At the PBEsol level, monoclinic zirconium titanate (#13) shows a calculated bandgap energy of 2.73 eV. In experiments on ZrTiO4 (alloy, Pbcn), the band gap is 3.65 eV (diffuse reflectance at room temperature).
At the revPBE level, an α-PbO2-type germanium oxide(100) slab (#60) (4.4 Å thick) shows a calculated bandgap energy of 2.15 eV. Experiment gives bulk GeO2 (rutile, P42/mnm) a band gap of 4.68 eV (10 K, optical absorption).